compound, symmetry, case, functional, remark, result, lab value
Mn3N2, "I4/mmm, tetragonal", -, OFR2, not the ground state, DOS near EF (about ±0.2 eV) 0.649 states/eV per atom; spin polarization around the Fermi energy -43.30 %; largest local spin magnetic moment μ_spin 2.848 μ_B, "ordered moment 3.4 μB (for Mn, 11 K, neutron powder diffraction)"
Sc2YAlN4, "Cm, monoclinic", -, PBEsol, without LO-TO splitting, highest optical phonon frequency at Γ 643 cm⁻¹, -
36H-SiC, -, -, MEAM (force field), -, V/N 10.4 Å^3/atom, volume 10.33 Å³/atom (diffraction)
La2MnPd3P4, "P-4m2, tetragonal", -, SevenNet-0 (machine-learned potential), not the ground state, lowest zone-center optical phonon frequency (negative if imaginary) 46.13 cm⁻¹, -
La3NbO7, "Pnma, orthorhombic", +1.2% (100) biaxial strain, r2SCAN, -, V/N 15.4 Å^3/atom, unstrained La3NbO7 (Pnma): volume 14.94 Å³/atom (diffraction)
BaZnSb2, P4/nmm, -, HSE06, doubtful: it includes the strain energy of another functional's geometry, ΔHf -0.72 eV atom⁻¹, -
Mg2SbP3, Cmc21, -, PBEsol+D3(BJ), -, ΔHf -0.09 eV atom⁻¹, -
UCoAl4, "P-62m, hexagonal", -, LDA, -, DOS near EF (about ±0.4 eV) 1.266 states/eV per atom; spin polarization around the Fermi energy 35.71 %; largest local spin magnetic moment μ_spin 1.206 μ_B, -
ordered Zr0.75Ti0.25O2, "I-42m, tetragonal", +1.6% (001) biaxial strain, revM06, -, calculated lowest direct bandgap 7.259 eV, -
MgVBr6, R-3, -1.5% biaxial strain in the (0001) plane, HSEsol, -, magnetic moment per atom 0.12 μB/atom, -
Ba2IrCuO6, Fm-3m, -, PBEsol, -, ΔHf -1.61 eV atom⁻¹, -
PtV2S6, C2/m, +1% uniaxial strain along [010], rVV10, -, DOS near EF (about ±0.2 eV) 0.198 states/eV per atom; E_strained − E_unstrained 0.854 meV/atom; stress along the uniaxial loading direction (positive for tension) 1.456 GPa, -
C2H5N11O2, "P-1, triclinic", at p = 3 GPa, rVV10, -, V/N 9.1 Å^3/atom, "C2H5N11O2 (P-1) at ambient pressure: volume 10.44 Å³/atom (153 K, diffraction)"
Ba3NaMg4, "P4/mmm, tetragonal", -, PET-MAD-S 1.6 (machine-learned potential), -, ΔHf -0.01 eV atom⁻¹, -
Ti2TaV3C4, P-3m1, at 8 GPa, r²SCAN+rVV10, -, V/N 11.1 Å^3/atom, -
Nb2MoNi, "Fm-3m, cubic", cell parameters taken from Nb2MoRu, SOGGA11, -, DOS near EF (about ±0.2 eV) 1.220 states/eV per atom; mean Fermi speed 3.156 10⁵ m/s; VRH shear modulus G 45.96 GPa; Hill Young's modulus EH 126.4 GPa; elastic modulus C11 220.3 GPa; elastic modulus C12 144.0 GPa, -
MgPd5Al4, "P4/mmm, tetragonal", -, SevenNet-0 (machine-learned potential), -, ΔHf -0.88 eV atom⁻¹, -
LaFeSi, P4/nmm, -, LDA, -, DOS near EF (about ±0.2 eV) 0.905 states/eV per atom, -
SiSSe, I-4m2, -, MACE-MPA-0+D3(BJ) (machine-learned potential), -, energy difference ΔE with respect to the Pmm2 ordered configuration 4.999 meV/atom, -
MoO3, "P6/mmm, hexagonal", -, PBEsol, -, V/N 10.5 Å^3/atom, "MoO3 (Pnma): volume 12.68 Å³/atom (293 K, diffraction)"
KBrCl6, "C2/m, monoclinic", -, r2SCAN, -, calculated lowest direct bandgap 2.322 eV, -
UPd2Ge2, "I4/mmm, tetragonal", -, LDA, -, V/N 17.1 Å^3/atom, -
Ta5AgIn4, "P4/mmm, tetragonal", -, LDA, -, DOS near EF (about ±0.2 eV) 0.587 states/eV per atom, -
Fe5Ge2, "Ibam, orthorhombic", -, EV93, -, DOS near EF (about ±0.4 eV) 0.755 states/eV per atom; spin polarization around the Fermi energy -26.92 %; largest local spin magnetic moment μ_spin 2.415 μ_B, -